B6P (space group R-3m, rhombohedral)
functional: DFT-PBE
volume per atom: 8.8 Å³ per atom

ZrBeSi (space group P6_3/mmc, hexagonal), (11-20) plane strained biaxially by -1%
functional: DFT (LDA)
lowest ω_opt(Γ) (< 0 if imaginary): 192.9 cm⁻¹

4H-SiC
functional: DFT-PBEsol
volume per atom: 10.3 Å³ per atom
experimental value: SiC (R3m): volume 10.33 Å³/atom (diffraction)

Ba2TaTiO6 (space group P4/mmm, tetragonal)
functional: DFT-PBEsol
enthalpy of formation: -3.18 eV per atom

ZrHfSi2 (space group Pmc2_1, orthorhombic)
functional: DFT-PBEsol
density of states within about 0.2 eV of the Fermi energy: 0.242 states/eV per atom

alpha-cristobalite AlPO4
functional: DFT-r2SCAN
enthalpy of formation: -2.92 eV per atom
experimental value: AlPO4 (phase not stated): formation enthalpy -1733.8 kJ/mol (single crystal, 298 K)

CuCoNiAl (space group F-43m, cubic)
functional: PET-OMat-S (machine-learned potential)
remark: not the ground state; without LO-TO splitting
ω_max(Γ): 315 cm⁻¹

HfZr3O8 (space group P1, triclinic), +1.5% strain applied along the [001] axis
functional: MACE-MPA-0+D3(BJ) (machine-learned potential)
energy difference ΔE with respect to the unstrained lattice: 1.556 meV atom⁻¹
σ_uniaxial (tensile > 0): 2.940 GPa

MgCuTe2 (space group P3m1)
functional: PET-OMat-S (machine-learned potential)
incompressibility: 40 GPa

Ca2TiZrO6 (space group P4/mmm, tetragonal), under an applied pressure of 2 GPa
functional: DFT-HSE06
calculated smallest direct gap: 4.051 eV

TiZn3 (space group Pm-3m), on the lattice of VZn3
functional: MACE-MPA-0 (machine-learned potential)
incompressibility: 159 GPa

LiGaSe2 (space group Ima2)
functional: SevenNet-l3i5 (machine-learned potential)
VRH shear modulus G: 13.31 GPa
Young's modulus E in the Hill approximation: 35.14 GPa
ω_max(Γ) of the simulation cell: 426.4 cm⁻¹
energy per atom referenced to the R3m atomic arrangement: -39.02 meV atom⁻¹
Poisson's ratio from the Hill-averaged bulk and shear moduli: 0.320
longitudinal wave velocity of the polycrystalline aggregate: 3.522 km s⁻¹

TaMoSe4 (space group P-6m2, hexagonal), (0001) plane strained biaxially by +3%
functional: PBE+D3(BJ)
remark: without LO-TO splitting
ω_max(Γ): 318 cm⁻¹

TiN, lattice fixed to that of HfN
functional: DFT-PBE
C44: 128.9 GPa
Poisson's ratio from the Hill-averaged bulk and shear moduli: 0.154
longitudinal wave velocity of the polycrystalline aggregate: 7.282 km s⁻¹
transverse sound velocity vt of the polycrystalline aggregate: 4.657 km s⁻¹
elastic Debye temperature θD: 671.9 K
experimental value: unstrained TiN (cubic, Fm-3m): Poisson's ratio 0.19; unstrained TiN (rock-salt (B1), Fm-3m): Debye temperature 636 K

CdMnSeTe (space group R3m), +1% uniaxial strain along [0001]
functional: PBE+U
remark: not the ground state
magnetic moment per atom: 1.25 Bohr magnetons per atom

Na2MgCd (space group P6_3/mmc, hexagonal)
functional: MACE-MPA-0 (machine-learned potential)
VRH shear modulus G: 9.86 GPa
Young's modulus E in the Hill approximation: 25.29 GPa
C11: 34.75 GPa
C12: 16.43 GPa
C13: 10.57 GPa
C33: 31.20 GPa

CdMgSSe (space group P3m1), +1.5% biaxial strain in the (0001) plane
functional: DFT-PBE
energy difference ΔE with respect to the unstrained lattice: 2.767 meV atom⁻¹
avg. in-plane stress (+ = tension): 1.207 GPa

SrGa2Se4 (space group Cccm, orthorhombic)
functional: DFT-r2SCAN
effective mass of electrons: 0.37 m_0

HgSnS3 (space group R-3, rhombohedral)
functional: HSE03
calculated smallest direct gap: 1.258 eV

TaVO5 (space group Pm, monoclinic), under an applied pressure of 4.5 GPa
functional: DFT-PBEsol
remark: doubtful
effective mass of electrons: 1.20 m_0

CdHgTe2 (space group P-4m2, tetragonal)
functional: RPBE
volume per atom: 38.3 Å³ per atom

Cs2ZnSeSO6 (space group R-3m, rhombohedral), R-3m ordered phase, 0% dissimilar pairs
functional: MACE-MPA-0 (machine-learned potential)
volume per atom: 18.3 Å³ per atom

Sn4Ge2Se3Te3 (space group P2/m, monoclinic)
functional: DFT-r2SCAN
enthalpy of formation: -0.20 eV per atom

HfTi2Nb2N5 (space group R3m, rhombohedral), -2% strain applied along the [11-20] axis
functional: DFT-PBEsol
volume per atom: 10.1 Å³ per atom

Pt2PdNiSi4 (space group Pm, monoclinic), under an applied pressure of 12 GPa
functional: DFT-PBE
longest Pt bond length in the first coordination shell: 2.829 angstrom
volume change: -5.987 %

CoAl (space group P2_13, cubic)
functional: MACE-MPA-0 (machine-learned potential)
volume per atom: 12.1 Å³ per atom

Be3VO4 (space group Pm-3m, cubic)
functional: DFT-PBEsol
volume per atom: 7.3 Å³ per atom

CsRbMnF4 (space group Pna21)
functional: PBE+U
unit-cell parameter a: 7.843 angstrom
lattice constant b: 11.74 angstrom
unit cell dimension c: 6.347 angstrom

NaZnP (space group P63mc)
functional: PET-MAD-S 1.6 (machine-learned potential)
incompressibility: 41 GPa

Mn6GaCuN2 (space group Fm-3m, cubic)
functional: PET-OMat-S (machine-learned potential)
lowest ω_opt(Γ) (< 0 if imaginary): 110.0 cm⁻¹

MnNbO3 (space group R3c, rhombohedral)
functional: PBE+U
volume per atom: 12.1 Å³ per atom

InAlSb2 (space group R3m, rhombohedral), -2% strain applied along the [0001] axis
functional: DFT-PBE
remark: without LO-TO splitting
ω_max(Γ): 305 cm⁻¹